Computed values

At the r2SCAN level, baddeleyite-type TaNO shows a mean atomic volume of 10.7 Å³ per atom. Experiment gives it a volume of 10.76 Å³/atom (diffraction).
According to LDA, the strontium arsenide Sr₃As₂ (P-3m1, trigonal) has a mean atomic volume of 30.3 Å³ per atom.
According to PBEsol, the rubidium lanthanum indium iodide RbLaIn₂I₆ (R3, rhombohedral) has a mean atomic volume of 47.1 Å³ per atom.
At the r2SCAN level, Ru₂As₃Bi (Pm, monoclinic) shows a mean atomic volume of 18.7 Å³ per atom.
According to MS0, MgZr2Rh (P4mm) has a mean atomic volume of 19.6 Å³ per atom.
According to PBEsol+D3(BJ), the potassium lithium selenide KLiSe (P4/nmm, tetragonal) (under an applied pressure of 3 GPa) has a mean atomic volume of 20.6 Å³ per atom. In the lab, KLiSe (P4/nmm) at ambient pressure shows a volume of 24.62 Å³/atom (diffraction).
At the r2SCAN+D3(BJ) level, PF3 (Ama2) (remark: doubtful) shows a mean atomic volume of 17.2 Å³ per atom.
According to r2SCAN, LuRhPtAu intermetallic (Pmmm, orthorhombic) has a mean atomic volume of 16.9 Å³ per atom.